Computed values

compound & symmetry & case & theory & remark & calculated band gap [eV] & expt. \\
\hline
Ca3Zn11 & Immm & - & hybrid DFT (HSE06) & - & 0.00 & - \\
InO14Sc3Si4 & No. 166 & - & DD-RSH-CAM & - & 6.30 & - \\
Fe5Ni & No. 12 & - & DFT (PBEsol) & not the ground state & 0.00 & - \\
AuNiSn4 & No. 123 & (101) slab, film 7.4 angstroms in thickness & DFT (PBEsol) & - & 0.00 & - \\
Ag2SnZn2 & No. 127 & (100) slab, film 11.8 angstroms in thickness & hybrid DFT (HSE06) & - & 0.00 & - \\
Sc2AsSe & - & (11-20) film, about 10 Å thick ({110} on the underlying cubic axes) & DFT (r2SCAN) & - & 0.00 & - \\
As2F8Sr & No. 12 & - & HSE06+D3(BJ) & - & 6.64 & - \\
Rb2OsO4 & I-42m & - & DFT (r2SCAN) & - & 1.69 & - \\
Cu2NiGeO5 & C2/m & - & hybrid DFT (HSE06) & - & 2.83 & - \\
BaCuLaS3 & No. 11 & - & HSE12s & - & 1.80 & - \\
MnNb4Ta3 & No. 123 & (110) slab, film 4.5 angstroms in thickness & hybrid DFT (HSE06) & - & 0.00 & - \\
Sr4Zn & No. 139 & - & hybrid DFT (HSE06) & - & 0.00 & - \\
MgN6Sc5 & No. 12 & (010) slab, film 4.7 angstroms in thickness & HISS & - & 0.00 & - \\
Br2Cl4Rb2Zr & No. 12 & (010) slab, film 10.9 angstroms in thickness & HSEsol & - & 4.49 & bulk Br2Cl4Rb2Zr (alloy, Fm-3m): optical gap 3.78 eV (optical band gap) \\
AsCrTe & No. 198 & - & HISS & - & 1.37 & - \\
CsI2KO6 & No. 6 & - & evGW0@r2SCAN & - & 4.95 & - \\